DFT results

Formula  Space group  Functional  Remark  Result  experimental value
hexagonal yttrium disilicide (11-20)/tetragonal Sr4As2O(001) interface  -  r²SCAN+rVV10 with HSE06 band edges  this method failed a lab check: a barrier's change between two metals on one substrate  Schottky barrier Φn 0.908 eV; Schottky barrier Φp 0.840 eV  -
monazite-type calcium sulphate  -  r²SCAN+rVV10  -  mean atomic volume 11.7 Å3/atom  CaSO4 (Cmcm): volume 12.73 Å³/atom (diffraction)
hexagonal sodium arsenide (10-10)/tetragonal Zr3GeO8(103) stack  -  r²SCAN+rVV10  -  interface separation energy 1.37 J/m^2; minimum distance across the interface d_min 2.18 angstrom; interfacial dipole shift -2.27 eV  -
cubic copper(110)/tetragonal silver aluminum selenide (101) interface  -  r²SCAN+rVV10 with HSE06 band edges  this method failed a lab check: a barrier's change between two metals on one substrate  Schottky barrier Φn 0.872 eV; Schottky barrier Φp 1.44 eV  -
orthorhombic nickel monoboride (010)/monoclinic AlGa3N4(010) [wurtzite (11-20)] stack  -  r²SCAN+rVV10  -  minimum distance across the interface d_min 1.99 angstrom; interfacial dipole shift 0.436 eV  -
cubic cesium(100)/cubic titanium nitride (100) stack  -  r²SCAN+rVV10  -  interface separation energy 0.342 J/m^2; minimum distance across the interface d_min 3.28 angstrom; V_CPD -0.719 eV  -
monoclinic bismuth dioxide (111)/monoclinic niobium pentoxide (111) interface  -  r²SCAN+rVV10 with HSE06 band edges  -  barrier height for holes going from the film to the substrate 0.118 eV; barrier height for electrons going from the substrate to the film -1.68 eV  -
Fm-3m Ag(100) on Pnma MgB4(101), fit 2  -  r²SCAN+rVV10  this method failed a lab check: work of separation  interface separation energy 1.83 J/m^2  -
Cs2Au3Bi4  Fmmm  DFT-r2SCAN  -  bulk modulus B0 11 GPa  -
cubic cobalt aluminide (100)/cubic niobium carbide (100) stack  -  r²SCAN+rVV10  -  interface separation energy 4.36 J/m^2; minimum distance across the interface d_min 1.91 angstrom; V_CPD 0.555 eV  -
orthorhombic Rb2Se3(110)/cubic gallium arsenide (111)B stack, fit 2  -  r²SCAN+rVV10  -  interface separation energy 0.741 J/m^2; minimum distance across the interface d_min 2.37 angstrom; interfacial dipole shift -1.45 eV  -
cubic aluminum(100)/hexagonal Zr2InN(10-10) stack, fit 4  -  r²SCAN+rVV10  -  interface separation energy 1.53 J/m^2; minimum distance across the interface d_min 2.76 angstrom; V_CPD 0.399 eV  -
CuBe2GaS4(103)  I-4, #82  DFT-r2SCAN  -  γ_surf 0.76 J/m^2  -
NiSi on SiGe(001)  -  r²SCAN with HSE06 band edges  -  Schottky barrier Φn 0.705 eV; Schottky barrier Φp 0.330 eV  -
cubic rubidium iodide (100)/orthorhombic Sr3GeO(010) stack, fit 3  -  r²SCAN+rVV10  -  minimum distance across the interface d_min 2.65 angstrom; interfacial dipole shift -0.630 eV  -
cubic LaPt2(110)/cubic lanthanum oxide (110) stack  -  r²SCAN+rVV10  this method failed a lab check: work of separation  interface separation energy 1.53 J/m^2  -
MoS2 on GeS  -  r²SCAN+rVV10 with HSE06 band edges  this method failed a lab check: barrier for holes  barrier height for holes going from the bottom layer to the top layer 0.677 eV  -
tungsten(110)/yttrium fluoride (010) (β-YF3 type) interface  -  r²SCAN+rVV10  -  vertical distance across the interface 2.24 angstrom  -
sodium tantalate–potassium tantalate heterointerface (substrate: KTaO3(001))  -  a dielectric-dependent hybrid with spin–orbit coupling  this method failed a lab check: barrier for electrons  barrier height for electrons going from the first layer to the second layer -0.330 eV  -
hexagonal titanium diboride (10-12)/monoclinic Zn3Mo2O9(101) interface  -  r²SCAN+rVV10 with HSE06 band edges  this method failed a lab check: a barrier's change between two metals on one substrate  Schottky barrier Φn 1.16 eV; Schottky barrier Φp 3.24 eV  -
cubic RuGe(100)/tetragonal tin dioxide (100) interface  -  r²SCAN+rVV10 with HSE06 band edges  -  barrier height for holes going from the film to the substrate 2.97 eV; barrier height for electrons going from the substrate to the film 0.664 eV  -
bilayer ScCl3  -  r²SCAN+rVV10  this method failed a lab check: normal stiffness  layer-breathing force constant per unit area (Kz) 41.6 GPa/nm  -
WSSe on WTeSe  -  r²SCAN+rVV10  -  areal binding energy 17.7 meV/Å²; d_interlayer 3.54 angstrom; dipole-induced potential step at the interface -0.0337 eV  -
I4/mmm In(001) on P63/mcm Ta5N6(10-10), fit 2  -  r²SCAN+rVV10  -  interface separation energy 2.34 J/m^2; minimum distance across the interface d_min 2.57 angstrom; V_CPD 0.107 eV  -
ScTi2N2  Immm  DFT-r2SCAN  the crystal is unstable  energy released on reaction with solid Cu 0.18 eV per Cu atom  -
cubic sodium(110)/cubic ScPtSb(110) interface  -  r²SCAN+rVV10 with HSE06 band edges  this method failed a lab check: a barrier's change between two metals on one substrate  Schottky barrier Φn 0.907 eV; Schottky barrier Φp -0.130 eV  -
rhombohedral RbErO2(10-14)/rhombohedral germanium telluride (11-20) stack  -  r²SCAN+rVV10  -  interface separation energy 0.627 J/m^2; minimum distance across the interface d_min 1.80 angstrom; interfacial dipole shift -2.23 eV  -
P6/mmm Li3N(10-10) on F-43m GaAs(111)A, fit 3  -  r²SCAN+rVV10  -  interface separation energy 1.31 J/m^2; minimum distance across the interface d_min 1.97 angstrom; interfacial dipole shift -2.77 eV  -
rhombohedral molybdenum diboride (10-11)/monoclinic Zn3Mo2O9(001) stack  -  r²SCAN+rVV10  this method failed a lab check: work of separation  interface separation energy 1.81 J/m^2  -
tetragonal AlGaAs2(112) [zincblende (110)]/rhombohedral bismuth ferrite (11-20) interface  -  r²SCAN+rVV10 with HSE06 band edges  -  barrier height for holes going from the film to the substrate 2.08 eV; barrier height for electrons going from the substrate to the film 0.449 eV  -
orthorhombic zinc chloride (110)/4H silicon carbide (10-10) stack  -  r²SCAN+rVV10  -  interface separation energy 1.23 J/m^2; minimum distance across the interface d_min 1.84 angstrom; interfacial dipole shift 0.684 eV  -
Fm-3m PbTe(100) on P-4m2 Si3Ge(112) [diamond structure (110)], fit 2  -  r²SCAN+rVV10  -  interface separation energy 0.958 J/m^2; minimum distance across the interface d_min 2.56 angstrom; interfacial dipole shift -0.857 eV  -